Calculated properties

1. K₅HCl₄ (R3̄m, rhombohedral): LAK (remark: doubtful: it includes the strain energy of another functional's geometry) formation energy -1.90 eV/atom
2. hexagonal K3Bi (P63/mmc), at 1 GPa: DFT-LDA volume 38.7 A^3/atom; vs observed: K3Bi (P63/mmc) at ambient pressure: volume 45.17 Å³/atom (diffraction)